LAK predicts that cubic Hf$_{3}$Pt (space group No. 223) has an average DOS within approximately ±0.2 eV of the Fermi level of 1.129 states/eV per atom.
SevenNet-l3i5 (machine-learned potential) predicts that hexagonal Cu$_{2}$Mg$_{3}$PtY$_{3}$ (space group No. 189) has an enthalpy of formation of -0.47 eV/atom.
Experiment gives GeMnTe4Tl2 (I-42m) a volume of 30.70 Å³/atom (175 K, diffraction). hybrid DFT (HSE06) gives tetragonal GeMnTe$_{4}$Tl$_{2}$ (space group No. 121) a V/N of 32.3 Å³/atom.
PET-OMAD-S (machine-learned potential) predicts that trigonal BiCdSbZn$_{2}$ (space group No. 164) (-1% biaxial strain parallel to (0001)) has a V/N of 24.1 Å³/atom.
DFT-LDA gives tetragonal Co$_{6}$IrMo (space group No. 123) (remark: doubtful: the smearing may have much effect on the result) a magnetization M of 0.34 μB per atom.
rev-vdW-DF2 gives monoclinic HfSe$_{2}$Te$_{2}$Ti (space group No. 12) an enthalpy of formation of -1.00 eV/atom.
DFT (r2SCAN) predicts that trigonal Hf$_{3}$NSi$_{2}$ (space group No. 164) (remark: doubtful: it relaxed to a cell whose proportions differ from the given one's by over 8%) has a V/N of 16.3 Å³/atom.
PET-MAD-S 1.6 (machine-learned potential) predicts that Ga3Al5N7P (space group P3m1) has an elastic stiffness c44 of 81.88 GPa, a Poisson's ratio from the Hill-averaged bulk and shear moduli of 0.271, a hardness (Vickers, empirical estimate) of 13.93 GPa, a polycrystalline longitudinal sound velocity of 8.368 km/s, a transverse wave speed c$_{T}$ in a polycrystalline solid of 4.689 km/s and a θ$_{D}$ from elastic constants of 684.4 K.
DFT (PBEsol) gives tetragonal LaMnPdSb$_{2}$ (space group No. 129) a magnetization M of 0.53 μB per atom.
HSE06+D3(BJ) gives OsO2F4 (space group P61) (+1.5% biaxial strain in the (0001) plane, other dimensions held) (remark: without LO-TO splitting) an ω$_{max}$(Γ) of 1072 cm-1.
HSEsol predicts that orthorhombic Co$_{6}$Si$_{5}$Ti (space group No. 65) has a magnetization M of 0.50 μB per atom.
optPBE-vdW predicts that tetragonal CoIrSc$_{2}$ (space group No. 123) (P4/mmm ordering, 67% unlike pairs) has an average DOS within approximately ±0.4 eV of the Fermi level of 0.412 states/eV per atom, a degree of spin polarisation around E$_{F}$ of 16.97 % and a maximum spin magnetic moment on a single atom of 0.457 μB.
HLE17 gives tetragonal AlCu$_{2}$GaSe$_{4}$ (space group No. 82) a m$_{e}$* of 0.17 m_e.
hybrid DFT (HSE06) predicts that orthorhombic SeV (space group No. 63) (uniaxial ε_[010] = +3%, ε$_{⊥}$ = 0) has a magnetization M of 0.00 μB per atom.
PET-OMat-S (machine-learned potential) predicts that monoclinic Bi$_{5}$S$_{5}$Sn (space group No. 12) has a lowest zone-centre optic mode frequency (negative when imaginary) of -97.59 cm-1.
MACE-MPA-0+D3(BJ) (machine-learned potential) predicts that Mg3Nb2O8 (space group C2/m) (-1% uniaxial strain along [100]) has a V/N of 12.0 Å³/atom.